{"formula": "Li2Mo2O8V", "sg": "P1", "xc": "PBE+U", "volume [Å³/atom]": 11}
{"formula": "Ga4Al3As7", "sg": "Cm", "case": "Cm order with 43% unlike pairs", "xc": "GFN1-xTB (tight binding)", "volume [Å³/atom]": 23}
{"formula": "GaAlO3", "sg": "Cm", "case": "-2% biaxial strain in the (001) plane", "xc": "GGA-PBEsol", "volume [Å³/atom]": 10}
{"formula": "K3Au3Sb2", "sg": "R-3m", "experiment": "volume 29.83 Å³/atom (diffraction)", "xc": "GGA-PBE", "volume [Å³/atom]": 31}
{"formula": "Ag12AuIn3", "sg": "Pmmm", "case": "+0.8% uniaxial strain along [010]", "xc": "r²SCAN", "volume [Å³/atom]": 18}
{"formula": "Pb4S3Se", "sg": "Pm", "xc": "PET-OMAD-S (machine-learned potential)", "remark": "doubtful", "volume [Å³/atom]": 26}
{"formula": "CeOS", "sg": "F-43m", "xc": "PBE+D3(BJ)", "volume [Å³/atom]": 19}
{"formula": "HfS8TiZr2", "sg": "C222", "xc": "GGA-PBE", "volume [Å³/atom]": 23}
{"formula": "CNNbTi", "sg": "P4/mmm", "xc": "r²SCAN", "volume [Å³/atom]": 10}
{"formula": "GaInP2", "sg": "R-3m", "xc": "PET-OMAD-S (machine-learned potential)", "volume [Å³/atom]": 18}
{"formula": "Ag2CuSn", "sg": "Pmn2_1", "case": "at 5 GPa", "xc": "SevenNet-0 (machine-learned potential)", "volume [Å³/atom]": 17}
{"formula": "LuO6Sc2Y", "sg": "P4/mmm", "xc": "MACE-MPA-0 (machine-learned potential)", "volume [Å³/atom]": 13}
{"formula": "CoCu2Ni", "sg": "Pmmm", "xc": "GGA-PBEsol", "volume [Å³/atom]": 11}
{"formula": "NaP2S7V", "sg": "C2", "xc": "GGA-PBE", "volume [Å³/atom]": 27}
{"formula": "3R-MoS2", "sg": "R3m", "experiment": "volume 17.61 Å³/atom (diffraction)", "xc": "PBE+D3(BJ)", "volume [Å³/atom]": 17}
{"formula": "GeSiSn", "sg": "Cm", "xc": "GGA-PBE", "volume [Å³/atom]": 26}
{"formula": "GeSiTaTi", "sg": "Pmm2", "case": "-1.6% biaxial strain in the (010) plane", "xc": "PET-OMAD-S (machine-learned potential)", "volume [Å³/atom]": 15}
{"formula": "Cd2SeTe", "sg": "P-4m2", "xc": "MACE-MPA-0 (machine-learned potential)", "volume [Å³/atom]": 33}
{"formula": "GaIn3O6", "sg": "Cm", "xc": "MACE-MPA-0 (machine-learned potential)", "volume [Å³/atom]": 13}
{"formula": "S3SeTaW", "sg": "P3m1", "case": "-0.5% biaxial strain in the (0001) plane", "xc": "PBE+D3(BJ)", "volume [Å³/atom]": 19}
{"formula": "GeSiTi", "sg": "C2/c", "xc": "GGA-PBEsol", "volume [Å³/atom]": 15}
{"formula": "GeSi3Ti2V2", "sg": "Pm", "xc": "PET-MAD-S 1.6 (machine-learned potential)", "volume [Å³/atom]": 14}
{"formula": "alpha-TiO", "sg": "C2/m", "experiment": "volume 10.80 Å³/atom (diffraction)", "xc": "LDA", "volume [Å³/atom]": 10}
{"formula": "PdRuSi", "sg": "P-62m", "case": "-1% biaxial strain in the (0001) plane", "xc": "MACE-MPA-0 (machine-learned potential)", "volume [Å³/atom]": 14}